ordered Cd₀.₂Zn₀.₈S₀.₈Se₀.₂ (112̄0) (R3m, No. 160), 3.9 Å thick layer by PBE => valence band maximum below the vacuum level 6.11 eV
C40 NbSi2 (P6422), (0001) surface, 6.6 Å film by r²SCAN => average DOS within approximately ±0.2 eV of the Fermi level 0.803 states/eV per atom
Al₃PSb₂ (100) (Imm2, No. 44), 4.2 Å thick layer by LAK => electron affinity χ 3.59 eV
ordered ZnGeAs₀.₅P₁.₅ (C2, No. 5) by SevenNet-l3i5 (machine-learned potential) => G_VRH 28.29 GPa, Hill Young's modulus EH 74.70 GPa, highest Γ-point phonon frequency of the simulation cell 328.3 cm^-1, ΔE_mix vs. I4̄2d ZnGeP₂ and I4̄2d ZnGeAs₂ -1.258 meV/atom, Poisson's ratio from the Hill-averaged bulk and shear moduli 0.320, vL (polycrystal) 4.964 km/s
Na₃In₂CoO₆ (C2/m, No. 12), substitutional N impurity at the O site (6-fold site), x_N = 5.56% by HSE06 => calculated HOMO-LUMO gap 1.964 eV, total spin magnetic moment of the cell 1 Bohr magnetons, max. atomic spin moment ms 0.475 Bohr magnetons
BiSb₃Se₂Te₄ (010) (Cm, No. 8), 8.4 Å thick layer by PBE => surface energy σ 0.20 J/m^2
BiSb₃Se₆, neutral Se-site vacancy (site 4 of 6) in a sheet, calculated in a cell of 20 atoms by PBE => total spin magnetic moment of the cell 0.000 Bohr magnetons, max. atomic spin moment ms 0.000 Bohr magnetons
Ru₂CoNi (Pmmm, No. 47) by PBEsol => calculated Eg 0.00 eV
In₅GaSe₆ (Cm, No. 8), ultrathin sheet, 1L by r2SCAN+D3(BJ) => mean NN distance 2.593 Å, thickness t measured between outermost atomic centres 5.416 Å, lattice parameter a 3.967 Å, unit-cell parameter b 20.64 Å
ordered In₀.₅Ga₀.₅N (010) (Pmc2₁, No. 26), 5.9 Å thick layer by HSE06@PBE => calculated direct gap Eg,dir 1.736 eV; vs measured: In0.5Ga0.5N (alloy, wurtzite, P63mc): band gap 1.75 eV (film, 295 K, optical absorption)
double perovskite MgLa₂TiO₆ (010), 11.1 Å thick layer by PBEsol => valence band maximum below the vacuum level 5.80 eV
SnSi₂Ge₃ (P3m1, No. 156), neutral antisite Sn on the Si sublattice (site 1 of 2), calculated in a cell of 24 atoms by PBEsol => average DOS within approximately ±0.4 eV of the Fermi level 0.087 states/eV per atom
Mo₂Ni₃P (101̄0) (P6₃/mmc, No. 194), 4.1 Å thick layer by PBEsol => average DOS within approximately ±0.2 eV of the Fermi level 1.233 states/eV per atom
Ni₂B (101) (I4/mcm, No. 140), 8.0 Å thick layer by PBEsol => WF 4.96 eV
CdHgSeTe (P3m1) by Stillinger-Weber (force field) => volume per atom 30.7 Å3/atom
CuSi₂P₃ (112̄0) (P3m1, No. 156), 5.6 Å thick layer by PET-OMat-S (machine-learned potential) => surface energy σ 0.47 J/m^2
rutile VO₂, substitutional Cr impurity at the vanadium site, substitution level 1/8 by LDA => lattice parameter a 4.521 Å, unit-cell edge length c 2.728 Å, ⟨d⟩ from the doped site to its 6 NNs 1.890 Å, per-atom volume change ΔV/V0 -0.359 %
B20 CoGe (001), 4.6 Å thick layer by PBEsol => surface energy σ 1.56 J/m^2
CoNiSi₄ (100) (C2/m, No. 12), 18.7 Å thick layer by LDA (remark: doubtful: it includes the strain energy of another functional's geometry) => surface energy σ 1.57 J/m^2
ordered Ta₀.₅Nb₀.₅As (Cm, No. 8) by PET-OMat-S (machine-learned potential) => G_VRH 89.90 GPa, Hill Young's modulus EH 228.9 GPa, highest Γ-point phonon frequency of the simulation cell 274.5 cm^-1, Poisson's ratio from the Hill-averaged bulk and shear moduli 0.273, vL (polycrystal) 5.393 km/s, polycrystalline shear wave velocity 3.012 km/s
Fe₃MnPtNi (P4mm, No. 99) by PBEsol (remark: doubtful) => magnetic moment per atom 1.01 μ_B/atom
pyrochlore Y₂Mn₂O₇ by PBEsol => calculated largest Eg near the Fermi energy 1.101 eV, calculated HOMO-LUMO gap 1.101 eV
ordered AlTe₀.₅Se₀.₅, neutral Te-site vacancy in a sheet, calculated in a cell of 36 atoms by PBEsol (remark: doubtful) => valence band maximum below the vacuum level 5.36 eV
NbMn (R3̄m, No. 166) by PET-OMat-S (machine-learned potential) => G_VRH 26.48 GPa, Hill Young's modulus EH 75.93 GPa, C11 257.5 GPa, C12 140.8 GPa, C13 160.7 GPa, C33 291.0 GPa
SiO₂, (001)-oriented film, thickness ≈ 9 Å, S substituted for the outermost O by PBEsol => electron affinity χ 4.18 eV
Fe₂CoMn (110) (P4/mmm, No. 123), 5.9 Å thick layer by PBEsol => magnetic moment per atom 2.24 μ_B/atom
ordered Sn₀.₃₇₅Si₀.₁₂₅Ge₀.₅ (P3m1, No. 156), neutral Sn-site vacancy (site 1 of 3), calculated in a cell of 32 atoms by PBE => average outward movement of the atoms coordinating the defect site -0.327 Å, maximum change in position of a host atom 0.392 Å
δ-GaSe (P6₃mc, No. 186), ultrathin sheet, 1L by PBE+D3(BJ) => cleavage energy 0.30 J/m^2
AgFeMo2O8 (P2), neutral Cu interstitial, 24-atom cell by r²SCAN (remark: not the ground state) => total spin magnetic moment of the cell 9 Bohr magnetons, max. atomic spin moment ms 3.665 Bohr magnetons
TiIrO3 (R3c) by MACE-MPA-0 (machine-learned potential) => volume per atom 10.6 Å3/atom
TiNbRu₄Al₂ (101̄0) (R3̄m, No. 166), 3.8 Å thick layer by PBE => WF 4.23 eV
Ca3MgCdO5 (Imm2) by MACE-MPA-0 (machine-learned potential) => ΔHf -2.61 eV atom⁻¹